Calculated properties

A (10$\bar{1}$1) slab of BaCa$_2$P$_2$ (space group P$\bar{3}$m1, No. 164) (film 10.8 angstroms in thickness) was studied in r2SCAN+D3(BJ)-ATM+SOC, where its ionisation energy equals 3.29 eV.
A (001) slab of ThPo$_2$Br$_2$ (space group C2/m, No. 12) (film 6.7 angstroms in thickness) was studied in HSEsol (remark: doubtful: this k-mesh is coarse for a metal), where its ionisation energy equals 5.58 eV.
Within r2SCAN, a (100)-oriented Tl₂HgSnTe₄ surface (space group I4̄2m) (12.6 Å thick film) is found to have an ionisation energy of 5.43 eV.
The (001) surface of KHgSe (space group C2/m) (14.5 Å film) was studied in r2SCAN, where its ionisation energy equals 3.44 eV.
A sheet of ZrS2 (space group R-3m) (1 layer) was studied in r2SCAN+D3(BJ), where its ionisation energy equals 6.79 eV. Experiment gives ZrS2 (P-3m1) an ionisation energy of 6.9 eV (single crystal, (001) face, photoemission threshold).
Within r2SCAN+D4, a (11$\bar{2}$0) slab of MgHg$_3$SeTe$_3$ (space group R3m, No. 160) (film 4.5 angstroms in thickness) is found to have an ionisation energy of 5.50 eV.
The (100) surface of RbNaO (space group P4/nmm) (4.0 Å film) was studied in WC, where its ionisation energy equals 2.02 eV.
Within r2SCAN, the (10-10) surface of CoSb2O6 (space group P-31m) (9.0 Å film) (remark: not the ground state) is found to have an ionisation energy of 6.84 eV.
A (0001) slab of BaAu$_3$Bi$_3$ (space group P6$_3$/m, No. 176) (film 7.2 angstroms in thickness) was studied in PBEsol, where its ionisation energy equals 3.86 eV.
Within HSE06+D3(BJ), a free-standing 2D crystal of VTe$_2$ (space group R3m, No. 160) (thickness 1 layer) (remark: doubtful: this k-mesh is coarse for a metal) is found to have an ionisation energy of 5.32 eV.
Within HSEsol, a free-standing 2D crystal of BiInSb$_2$Se$_6$ (space group Cm, No. 8) (thickness 1 layer) (remark: doubtful) is found to have an ionisation energy of 5.80 eV.
Within r2SCAN, a (001) slab of RbNaMgO$_2$ (space group C2/c, No. 15) (film 4.6 angstroms in thickness) is found to have an ionisation energy of 3.42 eV.
Within r2SCAN+rVV10, a (001) slab of TiTaO$_4$ (space group P2$_1$/c, No. 14) (film 10.1 angstroms in thickness) is found to have an ionisation energy of 4.44 eV.
Within r2SCAN+SOC, a (100) slab of RbCl$_2$ (space group I4/mmm, No. 139) (film 9.0 angstroms in thickness) is found to have an ionisation energy of 6.09 eV.
Within r2SCAN+D3(BJ)-ATM, a (110) slab of Mg$_2$ZnN$_2$ (space group I4/mmm, No. 139) (film 8.8 angstroms in thickness) is found to have an ionisation energy of 4.48 eV.
A free-standing 2D crystal of Hf$_2$SnSSe$_5$ (space group Cm, No. 8) (thickness 1 layer) was studied in HISS, where its ionisation energy equals 6.81 eV.